Calculated properties

At the r2SCAN level, PrGaSi in I41md, no. 109 shows an E_f of -0.79 eV/atom. According to HSE06, spinel Lu2MgS4 has a calculated min. direct gap of 2.88 eV. At the r²SCAN+U level, BiMnSbO6 in P312, no. 149 shows a net magnetic moment μ of 0.00 μ_B/atom. At the r²SCAN+U level, Sr2CoFeO6 in P4/mmm, no. 123 shows a maximum local magnetic moment of 3.55 Bohr magnetons, a magnetic polarization J of 0.00 T, an absolute spin polarisation at the Fermi level of 0.0 % and a ferromagnetic stabilization energy relative to the lowest competing magnetic order of -4.3 meV per magnetic atom. As measured, SrFe0.5Co0.5O3 (alloy, Pm-3m) has a saturation moment per atom of 0.6 μB. According to r2SCAN, the ZrNF(100) surface in P21/c, no. 14 has an IP of 5.64 eV. According to r2SCAN, B2 KI has an ε_elec from r2SCAN of 3.13. When KI (cubic, Fm-3m) is measured, the electronic permittivity is 2.7. At the r²SCAN+rVV10 level, KCd4P3 in R-3m shows a net magnetic moment μ of 0.00 μ_B/atom. At the r²SCAN+rVV10 level, Zr2CdC in P63/mmc, no. 194 shows a volumetric mass density of 7.01 g/cm³, a cohesion energy of 5.89 eV/atom and a Fermi-level density of states of 0.532 per eV per atom.